crystal  symmetry  case  method  remark  result  experiment
Po$_3$Te$_2$  R-3m  (11-26) facet  r²SCAN+rVV10  -  surface energy σ 0.3 J/m2  -
CuCo$_4$InSe$_8$  F-43m  -  hybrid DFT (HSE06)  -  calculated minimum direct band gap 1.60 eV  -
zinc germanate  R-3  -  DFT (r2SCAN)  -  mean atomic volume 13 A^3/atom  volume 13.41 Å³/atom (diffraction)
ZnIn2SeS3  P2/m  -  evGW0 from r²SCAN  -  smallest direct gap from eigenvalue self-consistent GW0 2.68 eV  -
ZrSnSi2Se6  C2  -  r²SCAN+rVV10  -  incompressibility 30 GPa  -
Zr$_4$P$_3$Te$_2$  P-3m1  spin-orbit: if heavy  Ziman's formula (on r²SCAN's electron-phonon coupling, with PBEsol's spin-orbit correction)  -  relative increase in electron-phonon resistivity with temperature at 300 K in r²SCAN (spin-orbit correction included, if any) 0.363 % per K  -
Tl$_2$SiS$_4$  P-1  -  r²SCAN+rVV10  -  ΔE$_f$ -0.6 eV/atom  -
Ni$_3$In$_2$SbO$_8$  R-3m  -  DFT (r2SCAN)  -  mass density 6.49 g cm⁻³; E$_{compound}$ − E$_{competing}$ phases 99 meV/atom; cohesive energy 4.54 eV/atom; DOS(E$_F$) 0.16 per eV per atom  -
NaLiC12  Pmmm  -  DFT (r2SCAN)  -  shear modulus of elasticity 102 GPa; tensile modulus 249 GPa  -
Pa$_2$Fe$_3$Co  P6$_3$/mmc  -  DFT (r2SCAN)  -  shear modulus of elasticity 43 GPa; tensile modulus 117 GPa  -
ZrSiO4  I41/amd  -  PBE0  without LO-TO splitting  highest Γ-point phonon frequency 1018 cm-1  highest zone-centre phonon 1008 cm⁻¹ (zircon, tetragonal, Raman spectroscopy)
TbFe6Sn4  R-3m  (11-20) surface  DFT (r2SCAN)  -  workfunction 4.0 eV  -
Ga$_{12}$O$_{17}$(OH)  Cm  -  DFT (r2SCAN)  -  net magnetization 0.0 μB/atom  -
AgGaGeSiP$_4$  I-4  (110) facet  r²SCAN+rVV10  may be polar  surface energy σ 1.0 J/m2  -
Sm$_5$Ir$_2$O$_{12}$  I4$_1$/a  -  DFT (r2SCAN)  4f moments left out  maximum on-site magnetic moment 0.83 Bohr magnetons; J$_s$ 0.14 T  -
YZrPd$_6$  P6$_3$/mmc  (0001) facet  DFT (r2SCAN)  -  surface energy σ 1.6 J/m2  -
Hf$_2$NH  P-3m1  -  DFT-PBEsol  -  mass density 13.56 g cm⁻³; E$_{compound}$ − E$_{competing}$ phases 49 meV/atom; DOS(E$_F$) 0.17 per eV per atom  -
BaXeF8  P422  element: F  r²SCAN-L  -  average ¹⁹F absolute shielding σ$_{iso}$ -65 ppm; range of ¹⁹F NMR shieldings across sites 0 ppm  -
Ta2V4O9  P3c1  -  r²SCAN+U  -  Λ$_{50}$ (r2SCAN+U phonon BTE, 300 K) 121.8 nm; relative weight of four-phonon processes in the scattering of heat-conducting phonons at 300 K (r2SCAN+U Boltzmann transport) 2.8 %; fraction of bulk lattice thermal conductivity retained at a grain size of 50 nm (300 K, r2SCAN+U) 35 %  -
CoAl2  Fm-3m  -  DFT-PBEsol  -  shear modulus of elasticity 52 GPa; tensile modulus 138 GPa  -
BaCuGe  P63/mmc  (10-11) surface  DFT-PBEsol  -  workfunction 3.0 eV  -
Sc3TaO7  Cm  -  DFT (r2SCAN)  -  incompressibility 146 GPa  -
bismuthinite (Bi2S3)  Pnma  -  r²SCAN+D4  -  mass density 6.75 g cm⁻³; E$_{compound}$ − E$_{competing}$ phases -83 meV/atom  density 6.8 g/cm³ (bismuthinite, specific gravity of mineral)
GeSi5  Pbam  -  hybrid DFT (HSE06)  -  calculated VBM–CBM gap 1.3 eV  -